{"compound": "Zr3TaSe8", "space_group": "P2/m", "system": "sheet, 2 layers", "method": "PBE+D3(BJ)", "density of states within about 0.2 eV of the Fermi energy [states/eV per atom]": 0.309}
{"compound": "SrBiO2Cl(1 0 0) slab", "space_group": "Cmcm", "system": "d_slab = 8.5 Å", "method": "PBEsol", "VBM depth below vacuum [eV]": 5.76}
{"compound": "ordered Cd0.4Zn0.6Se0.8Te0.2(1 0 0) slab", "space_group": "Imm2", "system": "d_slab = 6.3 Å", "method": "LAK", "remark": "doubtful: it includes the strain energy of another functional's geometry", "surface energy σ [J/m^2]": 0.40}
{"compound": "fcc aluminum", "method": "optB88-vdW", "volume [Å³ per atom]": 17.1, "measured": "volume = 16.41 Å³/atom (diffraction)"}
{"compound": "TiMoN", "space_group": "P31m", "system": "neutral Mo interstitial, 27-atom cell, from the pure elements", "method": "PBE", "defect formation enthalpy ΔHf [eV]": 7.29}
{"compound": "ordered Sn0.5Ge0.5S0.5Te0.5(11-20) slab", "space_group": "R3m", "system": "d_slab = 8.3 Å", "method": "PET-MAD-S 1.6 (machine-learned potential)", "surface energy σ [J/m^2]": 0.27}
{"compound": "HfSnGe2O8", "space_group": "P-1", "method": "LDA", "theoretical density [g/cm3]": 7.476, "average nearest-neighbor distance [Å]": 1.907, "cell parameter a [Å]": 4.598, "unit-cell parameter b [Å]": 5.443, "lattice parameter c [Å]": 5.448, "mean bond length at the Sn site for 6-fold coordination [Å]": 2.046}
{"compound": "Sr3VRuO7", "space_group": "I4mm", "system": "neutral interstitial vanadium, supercell size: 24 atoms", "method": "HSEsol", "net spin magnetisation per cell [μ_B]": 5, "maximum site-projected spin moment [μ_B]": 1.498}
{"compound": "alpha-hafnium nitride bromide", "method": "TPSS", "calculated widest gap in the density of states around EF [eV]": 2.199, "calculated electronic gap between occupied and empty levels [eV]": 2.199}
{"compound": "2H-lead iodide", "space_group": "P-3m1", "system": "atomically thin sheet, 4-layer-thick film", "method": "r2SCAN+rVV10", "VBM depth below vacuum [eV]": 6.41}
{"compound": "corundum-type indium oxide(0001) slab", "space_group": "R-3c", "system": "d_slab = 9.7 Å", "method": "PBE+D3", "calculated electronic band gap [eV]": 1.35, "measured": "bulk In2O3 (corundum (α), R-3c): optical gap = 3.7 eV"}
{"compound": "NbWS3Se", "space_group": "P3m1", "method": "PBE", "density of states within about 0.4 eV of the Fermi energy [states/eV per atom]": 0.384}